First-principles data

Bi2Sb4Te9 (C2/m), sheet, 2 layers
functional: PBE+D3(BJ)
electron affinity: 4.32 eV

KNaAg4S3 (Cm)
functional: PET-OMAD-S (machine-learned potential)
transverse speed of sound in a polycrystal: 1.546 km/s
elastic Debye temperature: 187.7 K

CoAuTl2Al2 (R-3m)
functional: GGA-PBE
lattice constant a: 4.219 Å
lattice constant c: 25.30 Å
density: 9.179 g/cm³
mean distance to the nearest neighbour: 2.599 Å
shortest distance between two atoms: 2.479 Å

Fe2P-type Pt2Ge (P-62m), (10-10) surface, 11.7 Å film
functional: SCAN
work function: 5.21 eV

schafarzikite-type ZnSb2O4, Mn_{Zn} center, 1 of 4 replaced
functional: r²SCAN
substitution energy: -0.69 eV

BiSbSTe2 (R3m), 2D sheet, layer count 1
functional: MS2
remark: doubtful
electron affinity: 4.85 eV

bromellite (BeO), (11-20)-oriented surface, 8.1 Å thick film
functional: SCAN
calculated band gap: 6.75 eV
measured: bulk BeO (P63mc): band gap = 10.6 eV

theta-Al2O3 (C2/m), (110)-oriented surface, 11.3 Å thick film
functional: LDA
remark: doubtful: it includes the strain energy of another functional's geometry
surface energy: 2.59 J/m2
measured: Al2O3 (phase not stated): mean surface energy = 0.905 J/m² (polycrystal)

ZrO2 (Pca21), (100)-oriented surface, 10.5 Å thick film
functional: GGA-PBE
electron affinity: 3.72 eV
measured: ZrO2 (phase not stated): electron affinity = 2.4 eV

CsI3 (Pnma), S substituting for I (4-fold site), 1 in 24
functional: GGA-PBE
net spin moment of the cell: 1 μB
largest spin moment on one atom: 0.332 μB

GeSn2N4 (P21/m)
functional: HSE
calculated band gap: 1.87 eV

ordered ZnSe0.8Te0.2 (I-4m2)
functional: BLYP+D3(BJ)
energy of formation: -0.56 eV/atom

BiSbSeTe2 (R3m)
functional: PET-MAD-S 1.6+D3(BJ) (machine-learned potential)
bulk modulus: 32 GPa

ordered Zn0.5Cd0.5SnO3 (R3)
functional: MACE-MPA-0 (machine-learned potential)
volume: 12.7 Å³/atom

ordered Hf0.5Ti0.5Si2 (F222), neutral V_{Ti} center, 36-atom host supercell
functional: GGA-PBE
density of states within about 0.4 eV of the Fermi level: 0.371 states/eV per atom

MgZn5O6 (C2), (100) surface, 9.7 Å film
functional: PBE+D3(BJ)
electron affinity: 4.61 eV

MnNbC2 (P63/mmc), (10-10)-oriented surface, 12.2 Å thick film
functional: GGA-PBE
remark: doubtful
calculated band gap: 0.00 eV

Ba3ZrSn2O9 (P4/mmm), neutral Zr-on-Ba antisite (site 1 of 2), 30-atom cell
functional: HSE06@PBE
calculated widest gap near the Fermi level: 2.273 eV
calculated gap between filled and empty levels: 1.122 eV

ordered FeS0.25Te0.75 (Fmm2)
functional: GGA-PBEsol
net moment: 0.88 μB/atom

ordered InSe0.5S0.5, Sb_{Se} center in a sheet, 11.1% Sb-doped
functional: GGA-PBE
remark: doubtful
work function: 5.55 eV

wurtzite ZnS (P63mc), (10-10)-oriented surface, 6.6 Å thick film
functional: optB86b-vdW
ionization energy: 6.10 eV
measured: ZnS (phase not stated): ionisation energy = 7.6 eV

IrCoGeSi (P21)
functional: GGA-PBE
remark: without LO-TO splitting
top optical phonon: 377 cm-1

TlGa3Ge4Te4 (Cm)
functional: PET-OMat-S+D3(BJ) (machine-learned potential)
energy of formation: -0.15 eV/atom

MnSb (P63/mmc)
functional: PET-OMat-S (machine-learned potential)
volume: 20.1 Å³/atom
measured: volume = 21.57 Å³/atom (diffraction)